{"formula": "RaBeO2", "sg": "Fd-3m", "xc": "r²SCAN", "volume [Å³/atom]": 13.4}
{"formula": "CdZnGe2O6", "sg": "P2_1/c", "xc": "r²SCAN", "mean electron mass [m_e]": 0.30}
{"formula": "mercury thioindate thiospinel", "experiment": "band gap 2.0 eV (spinel)", "xc": "HSE", "calculated band gap [eV]": 1.50}
{"formula": "RaAsS3", "sg": "P21/c", "xc": "G0W0@r2SCAN, before the exciton", "calculated band gap by G0W0, before the exciton [eV]": 3.91}
{"formula": "LiBiO2", "sg": "P2_1/m", "experiment": "LiBiO2 (Ibam): volume 14.51 Å³/atom (diffraction)", "xc": "r2SCAN+D4", "volume [Å³/atom]": 14.0}
{"formula": "RbBiHgSe3", "sg": "Cmcm", "xc": "r2SCAN+rVV10", "density [g/cm³]": 6.74, "energy above competing phases [meV/atom]": 17, "cohesive energy [eV/atom]": 2.72}
{"formula": "RbSrAu2Sb2", "sg": "P-6m2", "xc": "r²SCAN", "phonon-limited resistivity at 300 K along the best direction in r2SCAN [μΩ cm]": 20.11, "ratio of the highest to the lowest resistivity by direction in r2SCAN": 32.68, "phonon-limited resistivity at 77 K by Ziman's formula in r2SCAN [μΩ cm]": 6.46, "rise of the phonon-limited resistivity with temperature at 300 K in r2SCAN [% per K]": 0.34, "Drude lifetime of the electrons at 300 K in r2SCAN [fs]": 13.3, "plasma energy in r2SCAN [eV]": 3.52}
{"formula": "calcium monophosphide", "sg": "Fm-3m", "xc": "GGA-PBE", "density [g/cm³]": 2.36, "energy above competing phases [meV/atom]": 421, "cohesive energy [eV/atom]": 3.39, "states at Fermi level [per eV per atom]": 1.52}